Calculated properties

rock-salt CaO, under biaxial strain of +2% in the (110) plane | GGA-PBEsol | volume: 14.0 Å3/atom; vs lab value: unstrained CaO (Fm-3m): volume = 13.91 Å³/atom (diffraction)
CsF<sub>4</sub>K<sub>2</sub>Tl (Cm, No. 8) | HSE06 | computed E<sub>g</sub>: 4.95 eV